Computed values

Q: What does HSE06 hybrid DFT give for a neutral C interstitial in RhPt2Cu8 (space group C2/m) (33-atom cell)?
A: The density of states within about 0.4 eV of the Fermi level is 0.282 states/eV per atom.

Q: What does v2-sregTM give for a (110) film of ScPt2In (about 7 Å thick, with Sn for the outermost In) (remark: doubtful)?
A: The density of states within about 0.2 eV of the Fermi level is 0.431 states/eV per atom.

Task: estimate the DFT (PBEsol) result for PuZn2 (space group Fd-3m).
Answer: volume 17.8 Å³/atom
Experiment gives it a volume of 19.47 Å³/atom (diffraction).

Task: estimate the r2SCAN meta-GGA result for a Nb-on-Co substitution in cubic VCo3 intermetallic (space group Pm-3m, cubic) (1 in 24).
Answer: lattice constant a 3.508 Å, mean distance from the doped site to its 12 nearest neighbours 2.563 Å and change in volume per atom 2.780 %

Task: estimate the DFT (PBEsol) result for WC-type VN.
Answer: density of states within about 0.4 eV of the Fermi level 0.241 states/eV per atom, shear modulus (Hill average) 281.4 GPa, Young's modulus (Hill average) 670.6 GPa, elastic constant C11 671.2 GPa, elastic constant C12 206.7 GPa and elastic constant C13 143.2 GPa
As measured, VN (Fm-3m) has a shear modulus of 159 GPa (isotropic average). As measured, VN (NaCl type, Fm-3m) has a Young's modulus of 357 GPa.

Task: estimate the SevenNet-0 (machine-learned potential) result for trigonal Y2RhZn6 intermetallic (space group P-3m1, trigonal).
Answer: bulk modulus 82 GPa

Q: What does HSE06+D3(BJ) give for a two-dimensional structure of rhombohedral Sn3TeSe8 (space group R-3m, rhombohedral) (1 layer) (remark: doubtful: this k-mesh is coarse for a metal)?
A: The ionization energy is 5.94 eV.

Q: What does HSE06 hybrid DFT give for the (100) surface of BaIrRhB2 (space group I-4m2) (5.8 Å film) (remark: doubtful: it includes the strain energy of another functional's geometry)?
A: The surface energy is 1.66 J/m2.

Task: estimate the mTASK result for a (11-20) slab of rhombohedral ordered MgS0.5Te0.5 (space group R3m, rhombohedral) (12.8 Å film).
Answer: ionization energy 5.88 eV

Task: estimate the BLYP result for a (1 0 0) slab of ThCr2Si2-type Co2SrSi2 (space group I4/mmm, tetragonal) (3.9 Å film).
Answer: work function 3.21 eV

Task: estimate the r²SCAN+rVV10 result for a (1 0 0) slab of tetragonal V4Ru4Ni5 intermetallic (space group I4/m, tetragonal) (9.2 Å film).
Answer: work function 4.36 eV

Q: What does AM05 give for Sc5SiS4 (space group I4/m)?
A: The density of states within about 0.4 eV of the Fermi level is 0.429 states/eV per atom.

Q: What does r2SCAN meta-GGA give for a neutral Ge vacancy in SrNiSn2Ge (space group I4mm) (25-atom cell)?
A: The density of states within about 0.4 eV of the Fermi level is 0.363 states/eV per atom.

Q: What does HSE06 hybrid DFT give for a (1 0 1) slab of tetragonal magnesium scandium iridium boride Mg2Sc2Ir4B (space group I4/mmm, tetragonal) (4.7 Å film) (remark: doubtful: it includes the strain energy of another functional's geometry)?
A: The surface energy is 1.78 J/m2.

Q: What does HISS give for a Sb-on-As substitution in orthorhombic platinum nickel arsenide Pt5NiAs (space group Pmmm, orthorhombic) (1 in 4) (remark: doubtful: the run may have ended in a false, metastable or unconverged electronic or spin state)?
A: The density of states within about 0.4 eV of the Fermi level is 0.324 states/eV per atom, the net spin moment of the cell is 0.020 μB and the largest spin moment on one atom is 1.689 μB.

Q: What does CAM-B3LYP give for tetragonal tin cadmium mercury selenide SnCdHg2Se4 (space group I-42m, tetragonal) (remark: doubtful: it includes the strain energy of another functional's geometry)?
A: The energy of mixing from SnHg3Se4 and SnCd3Se4 in the I-42m structure is 1.805 meV/atom.